1. MgTa2O6 in P42/mnm: HSEsol volume 11.2 Å³/atom [experimental value: volume = 11.38 Å³/atom (diffraction)]
2. barium osmium oxide Ba₃OsO₇ in #127: r2SCAN meta-GGA volume 15.9 Å³/atom
3. MgCdO2 in R-3m: r2SCAN meta-GGA volume 11.2 Å³/atom
4. YRh3 in P63/mmc: r2SCAN meta-GGA volume 17.1 Å³/atom
5. Ta2Ga in I4/mcm: r2SCAN meta-GGA volume 16.8 Å³/atom
6. vanadium oxide V₆O₁₃ in #12: r2SCAN+U volume 11.4 Å³/atom [experimental value: volume = 11.49 Å³/atom (diffraction)]
7. bismuth niobium oxide Bi₂₄Nb₂O₄₁ in #16: r2SCAN meta-GGA volume 16.5 Å³/atom
8. intermetallic SrCa₃Ni in #2: r2SCAN meta-GGA volume 36.3 Å³/atom
9. potassium manganese sulfide K₂Mn₃S₄ in #13: r2SCAN meta-GGA volume 23.4 Å³/atom
10. BrITl in #52: r2SCAN+rVV10 volume 39.2 Å³/atom
11. niobium nitride Nb₃N₂ in #71: r2SCAN meta-GGA volume 12.4 Å³/atom
12. lithium yttrium sulfide Li₃YS₃ in #148: r2SCAN meta-GGA volume 19.3 Å³/atom
13. lead zirconium titanium oxide Pb₂ZrTiO₆ in #225: r2SCAN meta-GGA volume 13.2 Å³/atom
14. lanthanum indium telluride La₃InTe₂ in #12: r2SCAN meta-GGA volume 35.0 Å³/atom
15. Zr4C2O in C2/m: r2SCAN meta-GGA volume 14.5 Å³/atom
16. AcFO in #216: r2SCAN meta-GGA volume 17.6 Å³/atom
17. intermetallic Sr₂Cu₅Al₅ in #38: r2SCAN meta-GGA volume 18.3 Å³/atom
18. barium manganese titanium oxide Ba₂MnTiO₅ in #46: r2SCANh volume 14.5 Å³/atom
19. intermetallic Zr₁₀Sn₃Bi₃ in #189: r2SCAN meta-GGA volume 23.3 Å³/atom
20. CuMg2AlTe4 in I-42m: r2SCAN+rVV10 volume 30.1 Å³/atom
21. Cu3Au-type InZr₃: r2SCAN meta-GGA volume 22.3 Å³/atom [experimental value: volume = 22.18 Å³/atom (diffraction)]
22. intermetallic DyNiZn in #189: r2SCAN meta-GGA volume 17.4 Å³/atom
23. Co3Te8 in R-3: r2SCAN+rVV10 volume 23.0 Å³/atom
24. iron copper antimonide FeCuSb in #129: r2SCAN meta-GGA volume 15.9 Å³/atom
25. Cd₃ClI₂Sb in #6: r2SCAN+rVV10 volume 35.7 Å³/atom
26. rubidium sodium chromium oxide RbNa₂CrO₄ in #121: r2SCAN+U volume 15.5 Å³/atom
27. scandium tin oxide Sc₂SnO₂ in #139: r2SCAN+rVV10 volume 16.9 Å³/atom
28. holmium tin telluride Ho₃SnTe₂ in #12: optB86b-vdW volume 28.7 Å³/atom
29. Hf2TiN in Cmmm: r2SCAN meta-GGA volume 16.4 Å³/atom
30. β-Mn-type Al₂CW₃: r2SCAN meta-GGA volume 13.4 Å³/atom
31. CdZn2Te3 in Cc: HSEsol volume 29.8 Å³/atom
32. wurtzite-derived N₄WZn₃: r2SCAN meta-GGA volume 12.2 Å³/atom